Computed values

Q: What does SevenNet-0 (machine-learned potential) give for Se(Br) (site 1 of 3) in potassium copper bromide (K2CuBr3) (space group Pnma) (1 in every 24 substituted)?
A: The substitution energy E_sub is 1.6 eV.

Q: What does hybrid DFT (HSE06) give for Ti(Mn) in manganese monoboride (space group I4_1/amd) (1 in every 16 substituted)?
A: The electronic DOS in a window of about ±0.4 eV centered on the Fermi energy is 0.274 states/eV per atom, the spin polarization ratio near the Fermi energy is -9.41 %, the total magnetization of the cell is 38.8 Bohr magnetons and the max. atomic spin moment m_s is 2.990 Bohr magnetons.

Task: estimate the DFT-PBEsol result for MnRhCoSi (space group F-43m).
Answer: magnetic moment per atom 1.2 Bohr magnetons per atom

Q: What does DFT (r2SCAN) give for neutral V(Ti) in TiNi5Cu2 intermetallic (space group I4/mmm) (supercell of 32 atoms) (remark: doubtful)?
A: The total magnetization of the cell is 5.015 Bohr magnetons.

Experimentally, AlSb (F-43m) has a band gap of 1.62 eV (300 K).
Q: What does hybrid DFT (HSE06) give for cubic aluminium antimonide?
A: The calculated max. energy gap near E_F is 1.773 eV and the calculated electronic gap between occupied and empty levels is 1.773 eV.

Q: What does HSE12 give for V substituting for Pb (site 2 of 2) in PtNiPb2O6 (space group R3) (1 in 6) (remark: not the ground state)?
A: The electronic DOS in a window of about ±0.4 eV centered on the Fermi energy is 0.008 states/eV per atom, the total magnetization of the cell is 5 Bohr magnetons and the max. atomic spin moment m_s is 1.779 Bohr magnetons.

Q: What does DFT (r2SCAN) give for Ta substituting for Mo in Mo3Ir (space group Pm-3n) (4.17% Ta) (remark: doubtful: the cells may differ in a second way, such as a distortion that only some of them made, so their differences needn't come from the stated change)?
A: The ⟨d⟩ from the doped site to its 14 NNs is 2.907 Å.

Task: estimate the HISS result for the (110) surface of Cs2RuCl6 (space group Fm-3m) (3.6 Å film).
Answer: EA 4.7 eV

Task: estimate the DFT (r2SCAN) result for neutral V(Sn) (site 3 of 3) in Sn3Si4Ge7 (space group Imm2) (supercell of 28 atoms).
Answer: calculated electronic gap between occupied and empty levels 0.000 eV

Task: estimate the SevenNet-0+D3(BJ) (machine-learned potential) result for neutral V(In) (site 3 of 3) in yttrium indium gallium nitride (Y3In3Ga2N8) (space group Pm) (32-site supercell, all Δμ = 0 relative to the elemental phases).
Answer: formation energy E_f 5.6 eV

Task: estimate the DFT (r2SCAN) result for neutral C(N) (next to 6 Ta) in Ta3V2CN4 (space group P-6m2) (supercell of 40 atoms).
Answer: electronic DOS in a window of about ±0.4 eV centered on the Fermi energy 0.436 states/eV per atom

Task: estimate the DFT (r2SCAN) result for NbV3Mo2Si4 (space group Amm2).
Answer: mass density 6.554 g/cm³, mean NN distance 2.446 Å, lattice parameter a 3.324 Å, b-axis length 9.087 Å, length of lattice vector c 9.227 Å and mean nearest-neighbour (NN) distance of niobium for a coordination number of 6 2.597 Å

Task: estimate the TM result for a (010)-oriented surface of CdHg4SeTe4 (space group Imm2) (9.1-Å-thick slab).
Answer: EA 4.3 eV

Task: estimate the MS-PBEl result for Pd(Cu) in lanthanum copper oxide (LaCuO3) (space group Imma) (1 in every 8 substituted) (remark: doubtful: it includes the strain energy of another functional's geometry).
Answer: substitution energy E_sub -0.1 eV

Task: estimate the rVV10 result for a neutral S vacancy (next to 2 Mo and 1 Ti) in Ti2WMoS8 (space group Pmm2) (24-atom cell).
Answer: electronic DOS in a window of about ±0.4 eV centered on the Fermi energy 0.504 states/eV per atom

Q: What does DFT (r2SCAN) give for MgAg6Al intermetallic (space group P4/mmm)?
A: The lattice parameter a is 5.728 Å and the length of lattice vector c is 4.155 Å.

Q: What does PET-MAD-S 1.6 (machine-learned potential) give for LaRhNP (space group P4/nmm)?
A: The frequency of the lowest Γ-point optical mode (negative values denote imaginary frequencies) is 98.36 cm^-1.

Task: estimate the hybrid DFT (HSE06) result for a (100)-oriented surface of mercury phosphide (HgP2) (space group P4_32_12) (7.9-Å-thick slab).
Answer: calculated minimum direct band gap 0.163 eV

Task: estimate the DFT-PBEsol result for a (101)-oriented surface of ZrCr2Al4 intermetallic (space group I4/mmm) (3.9-Å-thick slab).
Answer: electronic DOS in a window of about ±0.2 eV centered on the Fermi energy 0.625 states/eV per atom

Q: What does HSE06+D3(BJ) give for a 2D sheet of Ti2Sn3SSe9 (space group Cm) (thickness of 2 layers)?
A: The calculated bandgap is 0.0 eV.

Task: estimate the DFT (r2SCAN) result for Ir4CuAlGa2 intermetallic (space group Amm2).
Answer: mean nearest-neighbour (NN) distance of aluminum for a coordination number of 8 2.595 Å

Measurements on LiCdBO3 (P-1) find a volume of 10.99 Å³/atom (diffraction).
Q: What does hybrid DFT (HSE06) give for lithium cadmium borate (space group P-1)?
A: The mean atomic volume is 11 A^3/atom.

Q: What does PET-OMat-S (machine-learned potential) give for Pt4Pd5Zn4 intermetallic (space group I4/m)?
A: The mean atomic volume is 15 A^3/atom.

Q: What does DFT-PBEsol give for BaPt2CuAu2 (space group Cccm)?
A: The mean atomic volume is 19 A^3/atom.